First-principles data

crystal, space group, case, functional, remark, cell volume per atom [Å3/atom], experimental value
Co8 Ta1 Y3, R3m, -, PBEsol, -, 13.9, -
Ba1 Ca1 Hf2 O6, P4/mmm, -, SevenNet-0 (machine-learned potential), -, 14.3, -
CoPt3Ni2Si3, Imm2, -, MACE-MPA-0 (machine-learned potential), -, 13.6, -
C12H16CdN2Te8, C2/m, -, r2SCAN+D3(BJ), -, 16.5, -
Ag2CdGeSe3Te, Cm, +0.5% uniaxial strain along [100], r2SCAN, -, 27.8, -
B4 Fe3 Mn1, C2/c, -, MACE-MPA-0 (machine-learned potential), -, 7.8, -
AlSe (aluminum monoselenide), Fm-3m, -, PBEsol, -, 19.7, -
ScHfP2, P4/mmm, -, OFR2, -, 17.9, -
O6 Sn1 Sr1 Te1, P312, -, r2SCAN, -, 14.6, -
CuAg2N, C2/m, -, r2SCAN, -, 13.7, -
K2 N2 Ti1, P-3m1, -1.2% equibiaxial strain in (0001), r2SCAN, -, 18.1, -
Al1 K1 O4 Si1, I-4, -0.5% equibiaxial strain in (001), PET-MAD-S 1.6 (machine-learned potential), -, 15.2, unstrained Al1 K1 O4 Si1 (P63): volume 14.32 Å³/atom (diffraction)
Cd1 Ga1 Sb1 Te1, R3m, -, MS-PBEl, -, 32.2, -
Ca2MgCo2, Immm, -, BEEF-vdW, -, 21.3, -
I2 La2 Pb1, R-3m, -1% equibiaxial strain in (001), rev-vdW-DF2, -, 39.7, -
MnFe5CoGe, P2/m, +3% biaxial strain in the (100) plane, r2SCAN, -, 12.5, -
rock-salt BaS, Fm-3m, +1.6% biaxial strain in the (111) plane, mBEEF, -, 34.1, unstrained BaS (Fm-3m): volume 32.58 Å³/atom (diffraction)
Br4 Cl1 I1 Zr2, Cm, "ordering with Cm symmetry, 67% of pairs unlike", r2SCAN+D3(BJ), -, 32.2, -
Al2 Be8 Co1 Ir1, P-4m2, P = 1.5 GPa, r2SCAN, -, 9.0, -
Cr6 N1, P-31m, -, PBEsol, -, 10.5, -
Sr2LiCuP2, Pmm2, -, r2SCAN, -, 21.6, -
Cu1 O6 Ta1 V1, P1, -, r2SCAN, not the ground state, 11.6, -
A15 V3Al, -, -, r2SCAN, -, 13.7, -
Ga6 In1 Sb7, R3, -, PBEsol, -, 29.4, -